Ag$_{4}$Bi$_{2}$O$_{5}$ (Pnna) / r²SCAN+rVV10 / mean atomic volume: 16.0 A^3/atom; vs experimental value: volume 16.22 Å³/atom (diffraction)
LaZn$_{3}$As$_{3}$ (Pnma) / r²SCAN+rVV10 / compression modulus: 73 GPa
NbPd$_{2}$(013) surface (Immm) / DFT-r2SCAN / workfunction: 4.55 eV
Hg$_{4}$SeS$_{3}$ (Pmn2$_{1}$) / DFT-r2SCAN / magnetization M: 0.00 Bohr magnetons per atom
Hf$_{3}$Pd$_{3}$Al$_{2}$(021) surface (Cmcm) / DFT-r2SCAN / specific surface energy: 1.78 J m⁻²
Hf$_{5}$Au$_{3}$ (P4/mmm) / DFT-r2SCAN / mean atomic volume: 20.1 A^3/atom
La$_{2}$InTe (Cmcm), neutral In monovacancy (V$_\text{In}$), In-rich growth conditions / r²SCAN+rVV10 / energy of formation: 2.43 eV
α-PbO2-type manganese(II) fluoride / r²SCAN+U / compression modulus: 81 GPa; vs experimental value: MnF2 (P42/mnm): bulk modulus 86 GPa
La$_{3}$CdAlS$_{7}$ (P6$_{3}$) / a calculation of effective masses (r²SCAN on HSE06's structure, without spin-orbit coupling) / separation ΔE between the top valence band and the next lower band at the hole band edge: 0.23 eV
Sb$_{4}$(AsO$_{4}$)(PO$_{4}$)$_{3}$ (Cm) / DFT-HSE06 / computed VBM–CBM gap: 4.75 eV
scheelite-type hafnium germanate / G0W0 with the Bethe-Salpeter equation (from r²SCAN) / lowest G₀W₀-BSE excitation energy at Q = 0: 6.42 eV / computed binding energy of the exciton associated with the optical gap: 0.55 eV
Ta$_{2}$NbRh$_{3}$ (Pmma) / DFT-r2SCAN / E$_{f}$: -0.48 eV per atom
LiGa$_{3}$As$_{2}$Te$_{2}$ (P-4m2) / r²SCAN+rVV10 / shear modulus G: 23 GPa / Young's modulus: 59 GPa
AgIn$_{2}$AsS$_{2}$ (I-4m2), Zn interstitial (Zn$_\text{i}$) / the study of a defect (r²SCAN+rVV10, against HSE06's band edges) / formation energy of the defect with the Fermi level at mid-gap, under growth conditions that favour it: 1.00 eV / midgap interstitial formation energy E$_{form}$ relative to the elemental phase: -0.12 eV
hexagonal neodymium phosphate / DFT-r2SCAN / density: 4.27 g/cc / ΔE vs. competing phases: 34 meV/atom; vs experimental value: NdPO4 (monazite, P21/c): density 5.43 g/cm³ (natural mineral, calculated from cell)
ZnGaSbTe(01-15) surface (R3m) / r²SCAN+rVV10 (remark: may be polar) / specific surface energy: 0.72 J m⁻²